Simulation summary

| compound | symmetry | system | method | remark | result | expt. |
|---|---|---|---|---|---|---|
| Sc2Te3 (scandium(III) telluride) | R-3m | - | PET-OMat-S (machine-learned potential) | doubtful: it includes the strain energy of another functional's geometry | energy of formation -1.16 eV per atom | - |
| HfZrSi2O8 | C222 | - | GGA-PBE | doubtful | mean electron mass 1.15 electron masses | - |
| LaYAl2O6 | P4/mmm | - | SevenNet-0 (machine-learned potential) | - | elastic constant C44 112.8 GPa; Poisson's ratio (Hill average) 0.265; longitudinal speed of sound in a polycrystal 7.579 km/s; transverse speed of sound in a polycrystal 4.289 km/s; elastic Debye temperature 644.8 K | - |
| InAl3N4 | P3m1 | - | SevenNet-0 (machine-learned potential) | - | volume 11.9 Å³ per atom | - |
| Ti3MoS2Se6 | P3m1 | on the lattice of W3MoS2Se6 | LDA | - | calculated band gap 0.00 eV | - |
| KBaFe4As4 | C2/m | - | GGA-PBEsol | - | shortest distance from As to its first shell of neighbours 2.293 Å; longest distance from As to its first shell of neighbours 2.327 Å | - |
| InVP2Br2 | Pm | - | PBE+D3(BJ) | - | mean distance from the Br site to its first shell of neighbours 2.722 Å | - |
| CaSn3O4 | - | two-dimensional crystal, biaxially strained in plane by +3% | r²SCAN | - | calculated band gap 2.39 eV | - |
| MgCdHgSe3 | P3m1 | - | r²SCAN+SOC | - | volume 28.1 Å³ per atom | - |
| Sr2RuGeO6 | I4/m | - | GGA-PBE | - | net moment 0.20 μB per atom | - |
| 4H-zinc sulfide | - | P63mc starting geometry (form 1) | r²SCAN | - | energy of formation -0.98 eV per atom | ZnS (zincblende, F-43m): formation enthalpy -206 kJ/mol (298.15 K) |
| AgGaTe2 (silver gallium telluride) | R3m | - | GGA-PBE | - | density of states within about 0.2 eV of the Fermi level 0.266 states/eV per atom; mean Fermi velocity 3.252 10⁵ m/s | - |
| ZrPtS4 | - | two-dimensional crystal, uniaxial strain εyy = +2%, y in-plane and ⊥ shortest lattice vector | GGA-PBEsol | - | energy relative to the unstrained cell 2.005 meV/atom; uniaxial stress, positive in tension 0.965 N/m | - |
| Ta5W3 | Im-3m | - | WC | - | density of states within about 0.2 eV of the Fermi level 0.940 states/eV per atom | - |
| CdIn2SnO6 | P-6m2 | - | r²SCAN | - | density 6.721 g/cm³; mean distance to the nearest neighbour 2.069 Å; lattice constant a 3.557 Å; lattice constant c 12.55 Å; mean distance from the Sn site to its 5 nearest neighbours 2.022 Å | - |
| Ga2BiBr | P-6m2 | - | LDA | - | density of states within about 0.2 eV of the Fermi level 0.252 states/eV per atom | - |
| Zr2CO | P4/mmm | - | MACE-MPA-0 (machine-learned potential) | without LO-TO splitting | top optical phonon 395 cm⁻¹ | - |
| Cd5Al3 | Amm2 | -1.5% isotropic strain within the (001) plane | LDA | doubtful: the cells may differ in a second way, such as a distortion that only some of them made, so their differences needn't come from the stated change | density of states within about 0.2 eV of the Fermi level 0.353 states/eV per atom | - |
| SrRuO3 (SRO) | Pm-3m | lattice fixed to that of SrHfO3 | GGA-PBE | doubtful | largest spin moment on one atom 1.634 μB | unstrained SrRuO3 (perovskite, Pnma): ordered moment 1.4 μB (for Ru, neutron diffraction) |
| WMoS2Se2 | P3m1 | -4.5% biaxial strain in the (0001) plane | PBE+D3(BJ) | - | energy relative to the unstrained cell 66.65 meV/atom; mean in-plane stress, positive in tension -13.89 GPa | - |
| InAlSe3 | P63/mmc | - | revPBE+D3(BJ) | - | energy of formation -0.53 eV per atom | - |
| Mo4Se7Te | Pm | - | r²SCAN+rVV10 | doubtful: it includes the strain energy of another functional's geometry | energy of formation -0.68 eV per atom | - |
| Al2AsSb | P3m1 | - | PBE+D3(BJ) | - | transverse speed of sound in a polycrystal 2.899 km/s; elastic Debye temperature 324.1 K | - |
| Cu3Au-type PdAu3 | - | - | GGA-PBEsol | - | energy of formation -0.08 eV per atom | PdAu3 (alloy, Fm-3m): formation enthalpy -32 kJ/mol (298 K, direct reaction calorimetry) |